Calculated properties

V12IrGe3 (Pmmm, no. 47) was studied in r2SCAN meta-GGA, where its bulk modulus equals 211 GPa. Within r2SCAN meta-GGA, Mn2CoAl (F-43m, no. 216) is found to have a bulk modulus of 106 GPa. Within r2SCAN meta-GGA, CaZr3O (Cmcm) is found to have a bulk modulus of 73 GPa. Within r2SCAN+U, Ni2InSbO6 (R3) is found to have a bulk modulus of 186 GPa. Ruddlesden-Popper Sr2ZrO4 (I4/mmm) was studied in r2SCAN+rVV10, where its bulk modulus equals 132 GPa. Mg8Pt4B (Fd-3m, no. 227) was studied in r2SCAN meta-GGA, where its bulk modulus equals 93 GPa. Within r2SCAN meta-GGA, Y15ScAu16 (Fm-3m, no. 225) is found to have a bulk modulus of 96 GPa. Within r2SCAN+rVV10, CsTmHgS3 (Cmcm, no. 63) is found to have a bulk modulus of 33 GPa. ScZr2In (I4/mmm, no. 139) was studied in r2SCAN+rVV10, where its bulk modulus equals 89 GPa. ScGeSi (Cmcm, no. 63) was studied in r2SCAN meta-GGA, where its bulk modulus equals 90 GPa. Within r2SCAN+U, Ni2Ge3O8 (C2/m, no. 12) is found to have a bulk modulus of 169 GPa. Within r2SCAN meta-GGA, Ba2YNbO6 (Fm-3m, no. 225) is found to have a bulk modulus of 148 GPa. La2Al3Si (Pmm2, no. 25) was studied in r2SCAN meta-GGA, where its bulk modulus equals 72 GPa. Within r2SCAN meta-GGA, MnIr4 (I4/m, no. 87) is found to have a bulk modulus of 298 GPa. K2Mn3F8 (C2/m, no. 12) was studied in r2SCAN+U, where its bulk modulus equals 42 GPa. Ti2PtN (Cmcm) was studied in r2SCAN meta-GGA, where its bulk modulus equals 230 GPa. Cr6CN2 (P-31m, no. 162) was studied in r2SCAN meta-GGA, where its bulk modulus equals 171 GPa. Within r2SCAN meta-GGA, SrWN3 (P2_1/c, no. 14) is found to have a bulk modulus of 80 GPa. Mg2RhCu3 (R-3m, no. 166) was studied in r2SCAN+rVV10, where its bulk modulus equals 123 GPa. Li3Rh2Ga3 (R3m, no. 160) was studied in r2SCAN meta-GGA, where its bulk modulus equals 105 GPa. C2O (Cmcm, no. 63) was studied in r2SCAN+D4, where its bulk modulus equals 130 GPa. Within r2SCAN meta-GGA, Ti2Si2O7 (C2/m, no. 12) is found to have a bulk modulus of 175 GPa. Within r2SCAN meta-GGA, zinc blende InAs is found to have a bulk modulus of 57 GPa. In experiments on InAs (F-43m), the bulk modulus is 57.9 GPa (from measured elastic constants). Within r2SCAN+rVV10, Lu3SbSe2 (P-3m1) is found to have a bulk modulus of 84 GPa. Within r2SCAN+U, Fe13Ti7O30 (P1, no. 1) is found to have a bulk modulus of 191 GPa. MnGeI4 (C2/m, no. 12) was studied in r2SCAN+rVV10, where its bulk modulus equals 19 GPa. Within r2SCAN meta-GGA, Dy2PdGe (P21/m) is found to have a bulk modulus of 89 GPa. BaPd3Cu2 (P6/mmm) was studied in r2SCAN meta-GGA, where its bulk modulus equals 105 GPa. SrNiIn4 (Cmcm) was studied in r2SCAN meta-GGA, where its bulk modulus equals 56 GPa. Within r2SCAN+rVV10, Rb2Te3 (Pnma) is found to have a bulk modulus of 16 GPa. scheelite-type ScVO4 was studied in r2SCAN meta-GGA, where its bulk modulus equals 174 GPa. In experiments on ScVO4 (zircon, I41/amd), the bulk modulus is 178 GPa (300 K, high-pressure powder XRD). Within r2SCAN meta-GGA, cubic BaThO3 is found to have a bulk modulus of 120 GPa.